Calculated properties

Formula & Space group & Theory & Theoretical energy gap [eV] & measured \\
\hline
monoclinic K5NaO3 & C2/m & HSE06 & 1.95 & - \\
orthorhombic CaRhIr & Imma & HSE06 & 0.00 & - \\
orthorhombic SiO2 & C222_1 & GW (G0W0@r2SCAN) & 9.58 & SiO2 (quartz, P3121): band gap = 9.0 eV (approximate) \\
orthorhombic Gd2InSbO7 & Imma & HSE06 & 3.95 & Gd2InSbO7 (cubic pyrochlore, Fd-3m): band gap = 2.9 eV (powder, UV-visible absorption) \\
rhombohedral Sr2Au6Ga3 & R-3c & r2SCAN & 0.00 & - \\
MgCO3·3H2O nesquehonite & - & HSE06 & 7.10 & - \\
tetragonal Tl6SBr4 & P4/mnc & HSE06 & 2.08 & - \\
monoclinic Ca6PoSe5 & C2/m & HSE06 & 2.62 & - \\
rhombohedral Tl3Sc3PaSe8 & R-3m & r2SCAN+rVV10 & 0.48 & - \\